DFT results

sodium iron nitride Na2FeN2 [Ibam, no. 72], (1 2 1) slab by PBEsol → work function φ 2.11 eV
cobalt gallium antimonide CoGaSb2 [Cmce, no. 64] by r²SCAN+rVV10 → ρ_calc 7.87 g/cm3, energy relative to competing phases 246 meV/atom, electronic density of states at the Fermi level N(EF) 0.36 per eV per atom
strontium chromium oxide SrCrO2 [Cmcm, no. 63] by r2SCAN → cell volume per atom 14.6 A^3/atom
Li2CaNiO3 [R3m] by r2SCAN → formation energy -2.06 eV per atom
zirconium titanium nitride ZrTi2N4 [C2/m, no. 12] by r2SCAN → ρ_calc 5.54 g/cm3, energy relative to competing phases 30 meV/atom, cohesive energy Ec 6.60 eV per atom, electronic density of states at the Fermi level N(EF) 0.07 per eV per atom
Al2B [I4/m] by r2SCAN → cell volume per atom 11.9 A^3/atom
OsSbSe [P21/c, no. 14] by G₀W₀@r²SCAN (with r²SCAN's spin-orbit coupling added) → calculated lowest direct G₀W₀ quasiparticle gap including SOC 1.54 eV, calculated Eg,dir − Eg (G0W0+SOC) 0.17 eV
yttrium nickel tin selenide Y2NiSnSe6 [P21/c, no. 14] by r²SCAN+rVV10 → cell volume per atom 21.7 A^3/atom
chromium silicide Cr5Si3 [P63/mcm, no. 193] by PBEsol → cell volume per atom 11.7 A^3/atom; vs measured: Cr5Si3 (I4/mcm): volume 12.18 Å³/atom (diffraction)
alpha-In2Se3 [P63mc, no. 186] by r²SCAN+rVV10 → energy liberated on incorporation of O2 4.11 eV per molecule, first-step O2 uptake by mass 10.3 %
cesium iron molybdenum oxide CsFeMoO5 [Pnma, no. 62] by r2SCAN → G 10 GPa, tensile modulus 27 GPa
Sc4NiZn [F-43m] by r2SCAN → ρ_calc 4.28 g/cm3, energy relative to competing phases 9 meV/atom, cohesive energy Ec 4.01 eV per atom, electronic density of states at the Fermi level N(EF) 1.24 per eV per atom
K4Ba4Ti3SnRu4O24 [P-43m, no. 215] by r2SCAN → cell volume per atom 12.5 A^3/atom
yttrium molybdenum oxide Y2MoO5 [P-1, no. 2] by r2SCAN → formation energy -3.24 eV per atom
Fe-Ni-Rh-Ga compound Fe5NiRh3Ga [Amm2, no. 38] by r2SCAN → ρ_calc 9.31 g/cm3, energy relative to competing phases 47 meV/atom, cohesive energy Ec 4.97 eV per atom, electronic density of states at the Fermi level N(EF) 0.82 per eV per atom
Ca-Ag-Bi compound CaAgBi [F-43m, no. 216], start: HSE06 by G₀W₀@HSE06 with spin-orbit coupling → energy margin of the topological classification (G0W0) 1.14 eV, E_inv (G0W0, negative for inverted bands) -1.14 eV, lasting inversion energy from one-shot GW -1.14 eV